Compound; Symmetry; System; Functional; Remark; Highest zone-center phonon [cm-1]; experimental value
Cu2InGaO4; P-3m1; -; DFT (PBEsol); without LO-TO splitting; 724; -
antifluorite K2PtCl6; Fm-3m; -; DFT (PBEsol); without LO-TO splitting; 345; highest zone-centre phonon = 346 cm⁻¹ (cubic, powder, Raman and INS)
Br4CsKPd; Pmmm; -; PET-OMAD-S (machine-learned potential); without LO-TO splitting; 255; -
HgSc2S4; P-42m; -; PET-OMAD-S+D3(BJ) (machine-learned potential); without LO-TO splitting; 370; -
LuIn2GaO6; R3; -; vdW-DF; without LO-TO splitting; 561; -
zinc(II) sulfide (ZnS); P6422; -; DFT (PBE); without LO-TO splitting; 316; ZnS (F-43m): highest zone-centre phonon = 277 cm⁻¹ (Raman scattering at room temperature)
As2GaIn2Sb; P-3m1; -1.6% biaxial strain in the (0001) plane; DFT (PBE); without LO-TO splitting; 129; -
Mo3S8W; Pmm2; +3.6% shear strain between [100] and [010]; PBE+D3(BJ); without LO-TO splitting; 467; -
hafnium zirconate (HfZrO4); Cmmm; -; DFT (PBEsol); without LO-TO splitting; 784; -
rock-salt aluminium antimonide; -; -; DFT (PBE); without LO-TO splitting; 162; AlSb (F-43m): highest zone-centre phonon = 319 cm⁻¹ (infrared reststrahlen reflectivity)
Cu2Pt; P-3m1; +1% biaxial strain in the (0001) plane; EAM (force field); without LO-TO splitting; 245; -
germanium oxide (GeO2); I41/amd; on the lattice of TiO2; DFT (PBEsol); without LO-TO splitting; 738; unstrained GeO2 (rutile, P42/mnm): highest zone-centre phonon = 870 cm⁻¹ (single crystal, nonpolarized backscattering Raman)